cubic AlCo2Cr (space group Fm-3m, #225), Fe atom occupying a Cr lattice site (Fe_Cr), sublattice concentration 1/8 / PBEsol / a-axis lattice constant: 5.635 Å / mean dopant–neighbour distance over the 8 closest atoms: 2.442 Å / per-atom volume change ΔV/V0: -0.073 %
2H-S2Sn / rVV10 / a-axis lattice constant: 3.742 Å / lattice parameter c: 5.836 Å / density ρ: 4.290 g/cm^3 / ⟨dNN⟩: 2.624 Å / mean interlayer distance: 5.836 Å [observed: a = 3.64 Å (hP3), density 4.5 g/cm³ (288 to 298 K)]
orthorhombic PdSi2Ti (space group Pmn2_1, #31) / PBE / a-axis lattice constant: 3.916 Å / unit-cell edge length b: 5.865 Å / lattice parameter c: 5.083 Å / density ρ: 5.987 g/cm^3 / ⟨dNN⟩: 2.549 Å / closest atom–atom distance: 2.527 Å
orthorhombic ordered W0.5Mo0.5C (space group Pmm2, #25), B atom occupying a C lattice site (B_C) (next to 4 Mo and 2 W), 6.25% B doping / PBEsol / a-axis lattice constant: 2.822 Å / unit-cell edge length b: 2.899 Å / lattice parameter c: 5.021 Å / mean dopant–neighbour distance over the 6 closest atoms: 2.207 Å / per-atom volume change ΔV/V0: 0.550 %
B2 BrCs / PBEsol / a-axis lattice constant: 4.238 Å / density ρ: 4.644 g/cm^3 / ⟨dNN⟩: 3.670 Å / average distance from Br to its 8 nearest neighbors: 3.670 Å [observed: a = 4.29 Å (CsCl type (B2), 298 K), density 4.44 g/cm³ (CsCl type, 293 K)]
monoclinic Al5GaSb6 (space group Cm, #8) / PBE / a-axis lattice constant: 7.629 Å / unit-cell edge length b: 13.21 Å / lattice parameter c: 7.629 Å / density ρ: 4.283 g/cm^3 / ⟨dNN⟩: 2.696 Å / interaxial angle β in the conventional cell: 109.5 °
Ba2SmCu3O7 (space group Pmmm), Li substituting for Cu (5-fold site), 16.7% Li / PBEsol / a-axis lattice constant: 3.787 Å / unit-cell edge length b: 3.866 Å / lattice parameter c: 11.58 Å / mean dopant–neighbour distance over the 5 closest atoms: 2.038 Å / per-atom volume change ΔV/V0: -0.206 %
CNb2S MAX phase / PBEsol / a-axis lattice constant: 3.261 Å / lattice parameter c: 11.59 Å [observed: a = 3.278, c = 11.49 Å (powder XRD)]
anti-bixbyite Mg3P2, Ge atom occupying a P lattice site (Ge_P) (site 1 of 2), sublattice concentration 1/16 / LDA / a-axis lattice constant: 11.92 Å / mean dopant–neighbour distance over the 6 closest atoms: 2.626 Å / per-atom volume change ΔV/V0: 0.884 %
orthorhombic ordered TaGe0.5Si1.5 (space group Amm2, #38) / PBEsol / a-axis lattice constant: 4.645 Å / unit-cell edge length b: 4.646 Å / lattice parameter c: 8.221 Å / density ρ: 9.711 g/cm^3 / ⟨dNN⟩: 2.686 Å / closest atom–atom distance: 2.681 Å
CuPt-ordered InP0.5As0.5 / r2SCAN / a-axis lattice constant: 4.247 Å / lattice parameter c: 20.81 Å / density ρ: 5.142 g/cm^3 / ⟨dNN⟩: 2.580 Å / closest atom–atom distance: 2.559 Å
WMo3Pt2Ag2 (space group Pm), Mg substituting for Ag (next to 2 Ag, 6 Mo and 4 Pt), 12.5% Mg / PBEsol / a-axis lattice constant: 5.564 Å / unit-cell edge length b: 4.500 Å / lattice parameter c: 5.591 Å / mean dopant–neighbour distance over the 12 closest atoms: 2.793 Å / per-atom volume change ΔV/V0: 0.077 %
orthorhombic MoNb (space group Cmmm, #65) / PBEsol / a-axis lattice constant: 3.194 Å / unit-cell edge length b: 4.542 Å / lattice parameter c: 4.485 Å / density ρ: 9.642 g/cm^3 / ⟨dNN⟩: 2.753 Å / closest atom–atom distance: 2.753 Å
trigonal Ge11Si (space group P3m1, #156), Ga atom occupying a Ge lattice site (Ga_Ge) (site 9 of 11), 3.03% Ga doping / PBEsol / a-axis lattice constant: 4.010 Å / lattice parameter c: 19.56 Å / mean dopant–neighbour distance over the 4 closest atoms: 2.438 Å / per-atom volume change ΔV/V0: -0.036 %
Ta3Nb3Ga4 (space group Amm2), Sn substituting for Ga (site 1 of 3), 12.5% Sn / PBE / a-axis lattice constant: 3.554 Å / unit-cell edge length b: 9.857 Å / lattice parameter c: 9.849 Å / mean dopant–neighbour distance over the 9 closest atoms: 2.778 Å / per-atom volume change ΔV/V0: 2.339 %
zinc-blende InAs (space group F-43m), Pb substituting for In, 1 in 16 / PBEsol / a-axis lattice constant: 6.120 Å / mean dopant–neighbour distance over the 4 closest atoms: 2.774 Å / per-atom volume change ΔV/V0: 1.409 %
orthorhombic Rh2Sn (space group Pnma, #62) / PBEsol / a-axis lattice constant: 5.513 Å / unit-cell edge length b: 4.203 Å / lattice parameter c: 8.020 Å [observed: a = 5.52, b = 4.221, c = 8.209 Å (diffraction, on the paper's own axes)]
monoclinic IrPtSi2 (space group P2_1/m, #11), In atom occupying a Si lattice site (In_Si) (6-fold site), sublattice concentration 1/16 / PBEsol / a-axis lattice constant: 5.460 Å / unit-cell edge length b: 3.534 Å / lattice parameter c: 6.115 Å / mean dopant–neighbour distance over the 6 closest atoms: 2.651 Å / per-atom volume change ΔV/V0: 1.760 %
orthorhombic Ge6Si5Sn (space group Pmm2, #25) / PBEsol / a-axis lattice constant: 3.989 Å / unit-cell edge length b: 11.99 Å / lattice parameter c: 5.632 Å
CuCrO2 (space group C2/m), Mn substituting for Cr, 1 in 8 / PBEsol / a-axis lattice constant: 4.936 Å / unit-cell edge length b: 2.978 Å / lattice parameter c: 5.964 Å / mean dopant–neighbour distance over the 6 closest atoms: 2.007 Å / per-atom volume change ΔV/V0: 0.624 %
W4SSe7 (space group P3m1), Fe substituting for W (site 1 of 4), 1 in 12 / PBE+D3(BJ) / a-axis lattice constant: 3.258 Å / lattice parameter c: 25.37 Å / mean dopant–neighbour distance over the 6 closest atoms: 2.439 Å / per-atom volume change ΔV/V0: -0.562 %
WC-type NV / PBE / a-axis lattice constant: 2.748 Å / lattice parameter c: 2.655 Å / density ρ: 6.212 g/cm^3 / ⟨dNN⟩: 2.069 Å / closest atom–atom distance: 2.069 Å [observed: NV (Fm-3m): density 6.1 g/cm³ (300 K)]
NbN (space group I41md) / r2SCAN / a-axis lattice constant: 2.905 Å / lattice parameter c: 10.31 Å / density ρ: 8.168 g/cm^3 / ⟨dNN⟩: 2.219 Å / closest atom–atom distance: 2.219 Å [observed: NbN (phase not stated): density 8.4 g/cm³ (298 K)]
hexagonal ordered In0.5Ga0.5Se (space group P-6m2, #187) / PBE+D3(BJ) / a-axis lattice constant: 3.891 Å / lattice parameter c: 16.45 Å